DFT results

Cu2La2O5 (P4/mmm) | r2SCAN meta-GGA | volume: 13.3 Å³/atom; vs expt.: Cu2La2O5 (Pbam): volume 12.53 Å³/atom (diffraction)
magnesium metaborate (P21/c) | r2SCAN meta-GGA | energy of formation: -2.71 eV/atom
silver(II) fluoride (P42/mnm) | r2SCAN meta-GGA | energy of formation: -1.29 eV/atom; vs expt.: AgF2 (Pbca): formation enthalpy -354 kJ/mol, or -1.22 eV/atom (298.15 K)
F6PbPt (R-3m) | r2SCAN meta-GGA | volume: 13.6 Å³/atom